DFT results

formula, symmetry, system, theory, remark, formation energy from the elements [eV/atom], measured
intermetallic AuCu2, No. 164, -, PET-OMat-S (machine-learned potential), -, 0.04, -
GaAlIn2Cd2O8, No. 160, -, PBEsol, -, -1.74, -
MoSTe, P63mc, -, LDA, doubtful: it includes the strain energy of another functional's geometry, -0.66, -
wolframite TaInO4, No. 13, -, optB88-vdW, -, -2.63, -
platinum arsenide (PtAs2), No. 12, -, PBEsol, -, -0.15, "PtAs2 (Pa-3): formation enthalpy = -176 kJ/mol, or -0.607 eV per atom (give or take 0.051, at 298 K, from decomposition pressures by torsion effusion)"
Sb4SeS5, Cm, "sheet, 1 layer", r²SCAN+D4, doubtful: it includes the strain energy of another functional's geometry, -0.25, -
intermetallic MnFePtNi9, No. 38, -, SevenNet-0 (machine-learned potential), -, -0.04, -
VMo3S8, Pm, -, PET-MAD-S 1.6 (machine-learned potential), doubtful: it includes the strain energy of another functional's geometry, -0.83, -
PbSi3C3Sn, No. 6, -, PBE, -, 0.45, -
CsKAg2O2, Immm, -, LDA, -, -0.88, -
zirconium tin titanium selenide (ZrSnTi2Se8), -, 2D sheet, PBEsol, -, -0.94, -
Al2GeSiO7, No. 8, -, PBE+D3(BJ), doubtful: it includes the strain energy of another functional's geometry, -2.60, -
intermetallic GaSn, No. 119, -, PET-OMat-S (machine-learned potential), -, 0.04, -
In4GaTe5, C2/m, -, MACE-MPA-0 (machine-learned potential), -, -0.31, -
Cs3OCl, No. 194, -, PBE, -, -1.39, -
CrB4, Immm, -, SevenNet-l3i5 (machine-learned potential), -, -0.33, -